First-principles data

1. orthorhombic GdBaRbH<sub>6</sub> (space group Imm2): r2SCAN volume 18 Å³/atom
2. cubic BeMn<sub>3</sub> (space group Pm-3n): r2SCAN energy of formation 0.1 eV/atom
3. rhombohedral W<sub>5</sub>V<sub>5</sub>Ge<sub>2</sub>C<sub>8</sub> (space group R3m): r2SCAN energy of formation -0.3 eV/atom
4. triclinic Mn<sub>7</sub>O<sub>12</sub> (space group P-1): r2SCAN+U energy of formation -1.9 eV/atom
5. SnP3 (space group R-3m): PBE net moment 0.0 μB/atom
6. CuKCs<sub>2</sub>F<sub>6</sub> double perovskite: r2SCAN+rVV10 volume 17 Å³/atom
7. SrInI3 (space group Cmcm): HSE06 calculated band gap 3.5 eV
8. BiInO3 (space group Pnma): HSE06 volume 14 Å³/atom; vs lab value: volume = 13.99 Å³/atom (diffraction)
9. tetragonal GdTl<sub>4</sub>Te<sub>3</sub> (space group I4/mcm): r2SCAN density 8.76 g/cm³, energy above competing phases 130 meV/atom, cohesive energy 3.02 eV/atom, states at Fermi level 0.55 per eV per atom
10. orthorhombic Fe<sub>2</sub>Ge (space group Cmcm): r2SCAN calculated band gap 0.0 eV
11. monoclinic AuNa<sub>3</sub>O<sub>2</sub> (space group C2/m): r2SCAN net moment 0.0 μB/atom
12. Rh4Pt4Sb (space group I4/mmm): r2SCAN volume 15 Å³/atom
13. orthorhombic Cu<sub>7</sub>Cs<sub>8</sub>Cl<sub>16</sub> (space group Immm): r2SCAN largest atomic moment 0.49 μB, magnetisation 0.00 T, lead of parallel spins over the best other order -3 meV per magnetic atom
14. hexagonal FeCsSiO<sub>4</sub> (space group P6<sub>3</sub>): PBE density 3.75 g/cm³, cohesive energy 5.33 eV/atom
15. cubic Pa<sub>2</sub>RbCsSe<sub>6</sub> (space group Fm-3m): r2SCAN calculated least direct gap 1.06 eV
16. rhombohedral Fe<sub>2</sub>NiMg<sub>3</sub>O<sub>8</sub> (space group R-3m): r2SCAN+U largest atomic moment 3.70 μB, magnetisation 0.00 T, lead of parallel spins over the best other order -18 meV per magnetic atom
17. trigonal GaGeAsSe (space group P-3m1): r2SCAN+rVV10 density 5.03 g/cm³, energy above competing phases 22 meV/atom, cohesive energy 3.57 eV/atom
18. tetragonal MnB<sub>2</sub>O<sub>4</sub> (space group I-4), kelvin: 600: PBEsol+DMFT on the frontier bands at 600 K, paramagnetic paramagnet's gap by DMFT on the frontier bands 6.5 eV, paramagnet's lasting local moment along one axis by DMFT on the frontier bands 5 μB, instantaneous local moment along one axis by DMFT on the frontier bands 5 μB
19. orthorhombic GaCoNd (space group Pnma): PBE energy of formation -0.4 eV/atom
20. hexagonal Pt<sub>3</sub>Hf<sub>5</sub>C (space group P6<sub>3</sub>/mcm): r2SCAN density 15.94 g/cm³, cohesive energy 7.30 eV/atom, states at Fermi level 0.684 per eV per atom
21. monoclinic Lu<sub>4</sub>SrO<sub>7</sub> (space group Cm): HSE06 calculated least direct gap 4.83 eV
22. Mn2HfSn (space group Fm-3m): r2SCAN net moment 1.5 μB/atom
23. orthorhombic Cu<sub>2</sub>NiC<sub>3</sub>N<sub>3</sub> (space group Cmc2<sub>1</sub>): r2SCAN volume 12 Å³/atom
24. tetragonal CuSrSi<sub>2</sub>O<sub>6</sub> (space group I4/m): r2SCAN largest atomic moment 0.68 μB, magnetisation 0.00 T, lead of parallel spins over the best other order -6 meV per magnetic atom